Simulation summary

crystal, space group, case, functional, result, measured
WNbSi2, Pmc21, -, DFT (r2SCAN), density of states N(E) averaged over approximately EF ± 0.2 eV 0.597 states/eV per atom, -
Pt2Mo-type VNi2, Immm, -, rev-vdW-DF2, density of states N(E) averaged over approximately EF ± 0.2 eV 0.868 states/eV per atom; avg. Fermi velocity vF 3.486 10⁵ m/s, -
hexagonal Ni₂Co₂SiGe, No. 187, 4 GPa, revPBE, density of states N(E) averaged over approximately EF ± 0.2 eV 0.727 states/eV per atom, -
hexagonal PtNi₄Ge, No. 187, -, TPSS, density of states N(E) averaged over approximately EF ± 0.2 eV 1.277 states/eV per atom, -
tetragonal cadmium antimonide (CdSb), No. 123, -, DFT-PBEsol, density of states N(E) averaged over approximately EF ± 0.2 eV 0.469 states/eV per atom, -
tetragonal lithium antimonide (Li₃Sb), No. 123, -, WC, density of states N(E) averaged over approximately EF ± 0.2 eV 0.461 states/eV per atom; avg. Fermi velocity vF 5.451 10⁵ m/s, -
rhombohedral Ge₂C₃, No. 160, "under biaxial strain of -2.25% in the (0001) plane, other dimensions fixed", GFN1-xTB (tight binding), density of states N(E) averaged over approximately EF ± 0.2 eV 0.131 states/eV per atom, -
NbCoSi, P-62m, -, DFT (r2SCAN), density of states N(E) averaged over approximately EF ± 0.2 eV 0.753 states/eV per atom, -
hexagonal RuZrSi, No. 189, (0001)-plane biaxial strain: -2%, DFT-PBEsol, density of states N(E) averaged over approximately EF ± 0.2 eV 0.455 states/eV per atom, -
L12 FeNi₃, -, -, PW91, density of states N(E) averaged over approximately EF ± 0.2 eV 0.758 states/eV per atom; avg. Fermi velocity vF 2.927 10⁵ m/s; spin polarisation of the electronic states near the Fermi level -58.95 %; highest spin moment of any atom 2.914 μ_B, "ordered moment = 2.97 μB (for Fe, neutron diffraction)"
tetragonal Al₄PtCoNi₂, No. 123, -, r2SCAN+rVV10, density of states N(E) averaged over approximately EF ± 0.2 eV 0.444 states/eV per atom, -
TiHfSi2, Pmmm, -, DFT-PBE, density of states N(E) averaged over approximately EF ± 0.2 eV 0.484 states/eV per atom, -